Simulation summary

At the SevenNet-l3i5 (machine-learned potential) level, rhombohedral Zr8SiC3 [R-3m, no. 166] shows a volume of 19.4 Å³/atom.
At the rVV10 level, monoclinic C4H8N2O4 [C2/m, no. 12] (pressurized to 2 GPa) shows a volume of 8.6 Å³/atom. In experiments on C4H8N2O4 (C2/m) at ambient pressure, the volume is 9.35 Å³/atom (diffraction).
At the r2SCAN level, tetragonal CuGa2PS2 [I-4m2, no. 119] (+3% [001] uniaxial strain) shows a mean electron mass of 0.17 m_e.
At the rVV10 level, triclinic C8H9NSe [P-1, no. 2] shows a calculated smallest direct gap of 1.929 eV.
At the PBEsol level, cubic BaSrZrTiO6 [F-43m, no. 216] (+3% [001] uniaxial strain) (remark: doubtful) shows a hole mass (harmonic mean over directions) of 1.231 m_e.
At the mBEEF level, tetragonal Mn3Pb [P4mm, no. 99] shows a net moment of 0.00 μB/atom.
At the r2SCAN+D3(BJ) level, tetragonal SrAs4O6Br2 [I4/mmm, no. 139] shows a density of 5.309 g/cm³, a mean distance to the nearest neighbour of 2.202 Å, a lattice constant a of 3.599 Å, a lattice constant c of 31.06 Å and a mean distance from the As site to its 4 nearest neighbours of 2.032 Å.
At the PBEsol level, hexagonal YZnSn [P63/mmc, no. 194] shows a density of states within about 0.2 eV of the Fermi level of 0.452 states/eV per atom.
At the HSE06 level, Co4Pt5Cu [P4/mmm] (+2% biaxial strain in the (001) plane) shows a density of states within about 0.2 eV of the Fermi level of 0.365 states/eV per atom, a spin polarisation near the Fermi level of -38.68 % and a largest spin moment on one atom of 2.394 μB.
At the PBEsol+D4 level, C3H3BrO2 [Cmc21] (at 3 GPa) shows a volume of 9.9 Å³/atom. When C3H3BrO2 (Cmc21) at ambient pressure is measured, the volume is 12.01 Å³/atom (100 K, diffraction).
According to AM05, tetragonal Fe5Ga [P4/mmm, no. 123] has a density of states within about 0.2 eV of the Fermi level of 0.807 states/eV per atom, a spin polarisation near the Fermi level of -44.07 % and a largest spin moment on one atom of 2.518 μB.
At the PBEsol level, orthorhombic Hf7AlC2N2 [Pmm2, no. 25] shows a volume of 15.0 Å³/atom.
At the HISS level, hexagonal Mo3GaC2 [P63/mmc, no. 194] (in the unit cell of Cr3GaC2) shows a calculated band gap of 0.00 eV.
At the HSE06 level, ZrCr2MnO8 [Cm] shows a net moment of 0.58 μB/atom.
According to r2SCAN, MgRh5P [P4/mmm] has a density of states within about 0.2 eV of the Fermi level of 0.702 states/eV per atom.
At the PBEsol level, tetragonal Ru2VO6 [P42/mnm, no. 136] shows a lowest optical phonon at the zone centre (negative if imaginary) of -192.5 cm⁻¹.
According to rVV10, CO2 [Pbcn] (at 3 GPa) has a lowest optical phonon at the zone centre (negative if imaginary) of -37.06 cm⁻¹.
At the MS1 level, trigonal LaIrSbO6 [P-31c, no. 163] (remark: doubtful: it includes the strain energy of another functional's geometry) shows an energy relative to the P312 order of 0.169 meV/atom.
According to HSE06, monoclinic Cu4Zn2SnGeSe8 [C2, no. 5] (pressurized to 0.5 GPa) (remark: doubtful: the cell may not be fully relaxed) has a volume of 22.6 Å³/atom.
According to HSE06+D3, trigonal Ga7AlTeSe7 [P3m1, no. 156] (+0.5% [1-100] uniaxial strain) has a volume of 25.9 Å³/atom.
According to MACE-MPA-0 (machine-learned potential), Pd2AuBi4 [R-3m] has a lowest optical phonon at the zone centre (negative if imaginary) of 36.11 cm⁻¹.
According to PBEsol, hexagonal RuNi3Si2 [P-6m2, no. 187] has a volume of 11.4 Å³/atom.
According to r2SCAN, orthorhombic LaAuZn2Si [Imm2, no. 44] (+1.2% [100] uniaxial strain) has a lattice constant a of 4.317 Å, a lattice constant b of 4.296 Å, a lattice constant c of 10.48 Å, a density of 8.452 g/cm³, a mean distance to the nearest neighbour of 2.645 Å and a shortest distance from Au to its first shell of neighbours of 2.528 Å.
At the LDA level, orthorhombic VW2Si6 [Immm, no. 71] (pressurized to 8 GPa) shows a calculated band gap of 0.00 eV.
According to MS1, hexagonal Pb3Si3N8 [P-6, no. 174] (+1.6% (0001) biaxial strain) has an energy relative to the unstrained cell of 4.314 meV/atom and a mean in-plane stress, positive in tension of 3.630 GPa.
At the BEEF-vdW level, Zr3Ru3Si2Ge [P-62c] (remark: doubtful: it includes the strain energy of another functional's geometry) shows an energy of formation of -0.89 eV/atom.
According to mBEEF, CoCu2 [P-3m1] (+1.5% biaxial strain in the (0001) plane) (remark: doubtful: the run may have ended in a false, metastable or unconverged electronic or spin state) has a net moment of 0.57 μB/atom.
At the GFN1-xTB (tight binding) level, Si9C7 [R3m] (at 2 GPa) shows a density of states within about 0.4 eV of the Fermi level of 0.192 states/eV per atom.
According to PET-OMAD-S (machine-learned potential), rhombohedral CaScS2 [R-3m, no. 166] has a volume of 19.2 Å³/atom.
At the r2SCAN+rVV10 level, rhombohedral ZnBi2Se4 [R3m, no. 160] shows a hole mass (harmonic mean over directions) of 1.149 m_e.
According to HSE06, Fe2P-type palladium silicide (+2% (10-10) biaxial strain) has a density of states within about 0.2 eV of the Fermi level of 0.169 states/eV per atom, an energy relative to the unstrained cell of 5.232 meV/atom and a mean in-plane stress, positive in tension of 2.722 GPa.
At the WC level, orthorhombic lead metasilicate [Amm2, no. 38] shows a hole mass (harmonic mean over directions) of 0.338 m_e.